formula & symmetry & case & functional & result & experiment \\
\hline
Sn3O4F4 & P2/c & - & r2SCAN+rVV10 & net moment 0.0 μB/atom & - \\
tetragonal manganese mononitride (MnN) & P4/mmm, tetragonal & - & DFT-r2SCAN & mean surface energy of the equilibrium shape 0.37 J/m²; share of the equilibrium shape on its main form of face 70 %; flatness of the equilibrium shape 4.73; elongation of the equilibrium shape 1 & - \\
monoclinic Na₃CaTi₄Si₈O₂₄ & P2, monoclinic & - & DFT-r2SCAN & net moment 0.0 μB/atom & - \\
Cs2La2AsS2 & R-3m & - & optB86b-vdW & net moment 0.0 μB/atom & - \\
triclinic MoTe₆O₆F₃₀ & P1̄, triclinic & V_{Te}× defect & r2SCAN+rVV10 & change of the net moment by a vacancy 0.00 μB & - \\
trigonal CsHf₂Zr₂N₅ & P3̄m1, trigonal & - & r2SCAN+rVV10 & net moment 0.0 μB/atom & - \\
Ca3YF9 & Pm-3m & - & DFT-HSE06 & calculated band gap 7.3 eV & - \\
pyrochlore Lu2V2O7 & Fd-3m & - & r2SCANh & net moment 0.2 μB/atom & net moment = 0.176 μB/atom (at 5 K, by magnetisation measurements, on a polycrystal) \\